Crystal & Space group & System & Theory & Remark & Result & observed \\
\hline
monoclinic Pt$_2$RuNiSi$_4$ & Pm, No. 6 & at 12 GPa & DFT-PBE & - & unit-cell edge length a 5.466 Å; unit-cell parameter b 3.216 Å; c-axis lattice parameter 6.097 Å; ρ 10.26 g/cm³; average nearest-neighbor distance 2.366 Å; mean distance between the ruthenium site and the 10 closest atoms 2.612 Å & - \\
trigonal HfPtSe$_4$ & P$\bar{3}$m1, No. 164 & -0.75% biaxial strain in the (0001) plane & rev-vdW-DF2 & - & density of states within about 0.2 eV of the Fermi energy 0.105 states/eV per atom; strain energy 1.310 meV per atom; ⟨σ$_∥$⟩ (tension positive) -1.181 GPa & - \\
Pb2ScTaS6 & C2/m & -0.5% uniaxial strain along [100] & DFT-PBE & - & longest S bond length in the first coordination shell 2.577 Å; mean transverse strain ε$_{trans}$ 0.178 % & - \\
tetragonal Eu$_2$ZrTiO$_6$ & P4/mmm, No. 123 & - & MACE-MPA-0 (machine-learned potential) & - & V/N 13.6 A^3/atom & - \\
tetragonal Li$_6$NI$_3$ & I4/m, No. 87 & - & DFT (r2SCAN) & - & V/N 21.6 A^3/atom & - \\
rhombohedral GeSnBr$_2$I$_2$ & R3m, No. 160 & +2.4% uniaxial strain along [1-100], other dimensions held & DFT-PBE & - & electron band mass 0.38 m₀ & - \\
trigonal Ga$_3$P$_2$As & P3m1, No. 156 & - & GW (G₀W₀@LDA) & - & calculated E$_g$^dir 1.681 eV & - \\
tetragonal NiSe (nickel monoselenide) & P4$_2$/mmc, No. 131 & -3% uniaxial strain along [001] & DFT (r2SCAN) & - & V/N 18.5 A^3/atom & unstrained NiSe (P63/mmc): volume 15.51 Å³/atom (diffraction) \\
2H-tungsten(IV) telluride & P6$_3$/mmc, No. 194 & - & DFT (LDA) & - & G$_{Hill}$ 43.39 GPa; aggregate Young's modulus Y (VRH) 102.8 GPa; elastic stiffness c11 153.1 GPa; elastic stiffness c12 31.94 GPa; elastic stiffness c13 19.27 GPa & WTe2 (Pmn21): Young's modulus 149.1 GPa (monolayer) \\
Cr3GaB4 & Pmmm & +3.6% biaxial strain in the (001) plane & SevenNet-l3i5 (machine-learned potential) & - & V/N 9.3 A^3/atom & - \\
orthorhombic In$_3$P$_2$Sb & Imm2, No. 44 & - & DFT-PBEsol & - & lowest zone-center optical phonon frequency (negative if imaginary) 46.72 cm⁻¹ & - \\
tetragonal CuAgCl$_2$ & P$\bar{4}$m2, No. 115 & - & PBE+D4 & - & lowest zone-center optical phonon frequency (negative if imaginary) -83.08 cm⁻¹ & - \\
trigonal Ag$_3$Bi$_2$AsS$_6$ & P$\bar{3}$m1, No. 164 & - & DFT-PBE & - & V/N 21.4 A^3/atom & - \\
AlNbAs$_2$Cl$_2$ & - & nanosheet & DFT-PBEsol & - & average nearest-neighbor distance 2.418 Å; thickness between the outermost atoms 3.427 Å; unit-cell edge length a 3.164 Å; unit-cell parameter b 7.151 Å; avg. 1NN shell distance (Cl site) 2.549 Å & - \\
cubic CsCaHfNbO$_6$ & F$\bar{4}$3m, No. 216 & - & DFT (LDA) & - & calculated energy band gap 2.43 eV & - \\
orthorhombic Ti$_2$SiGeO$_8$ & Imm2, No. 44 & - & DFT (LDA) & doubtful: it includes the strain energy of another functional's geometry & ΔE$_f$ -2.97 eV per atom & - \\